Simulation summary

## InPd₃Zr₈ (space group P4/mmm, tetragonal), (001) surface plane
r2SCAN meta-GGA results
work function: 4.24 eV

## Ta2NiP (space group P21/m), (11-2) surface, no spin
r2SCAN meta-GGA results
work function: 4.39 eV

## Mn₂TeO₆ (space group P4₂/mnm, tetragonal), (110) surface plane
r2SCAN+rVV10 results
work function: 6.01 eV

## InAg₄Mg₃ (space group R3̄m, rhombohedral), (011̄8) surface plane
r2SCAN+rVV10 results
work function: 4.28 eV

## Zr4ZnO2 (space group Cmcm), (010) surface
r2SCAN meta-GGA results
work function: 3.38 eV

## OsReNb₂ (space group Fm3̄m, cubic), (211) surface plane
r2SCAN meta-GGA results
work function: 4.05 eV

## Sc5GeTe5 (space group C2/m), (001) surface
r2SCAN+rVV10 results
work function: 4.50 eV

## Ir₃Co₅ (space group C2/c, monoclinic), (201̄) surface plane
r2SCAN meta-GGA results
work function: 5.10 eV

## orthorhombic SnZnN₂ (space group Pna2₁, orthorhombic), (110) surface plane
r2SCAN meta-GGA results
work function: 5.08 eV
measured: SnZnN2 (Pna21): work function = 4.04 eV (film, (001) face, UPS)

## Lu₅Si₃N (space group P6₃/mcm, hexagonal), (101̄2) surface plane
r2SCAN meta-GGA results
work function: 2.98 eV

## Pt (space group Fm-3m), (311) surface
r2SCAN meta-GGA results
work function: 5.61 eV
measured: Pt (Fm-3m): work function = 5.32 eV (Richardson plot, thermionic emission)

## FeB-type PtY, (101) surface plane
r2SCAN+rVV10 results
work function: 2.78 eV